Q: What does DFT-r2SCAN give for hcp Ru (space group P63/mmc)?
A: The a-axis length is 2.701 Å, the length of lattice vector c is 4.269 Å, the mass per unit volume is 12.44 g/cm3, the mean NN distance is 2.643 Å, the d$_{min}$(Ru–first shell) is 2.643 Å and the maximum distance from Ru to its first-shell neighbors is 2.701 Å.
Experimentally, it has a = 2.706, c = 4.282 Å (polycrystal, X-ray diffraction) and a density of 12.41 g/cm³ (hcp, 298 K).